crystal; symmetry; case; functional; volume [Å³/atom]; expt.
Al4Zr2C5; R-3m; -1.5% (10-10) biaxial strain; GGA-PBEsol; 12; unstrained Al4Zr2C5 (R3m): volume = 11.86 Å³/atom (diffraction)
BaCr2O5; Pmmn; +1.5% [001] uniaxial strain; r2SCAN+rVV10; 14; -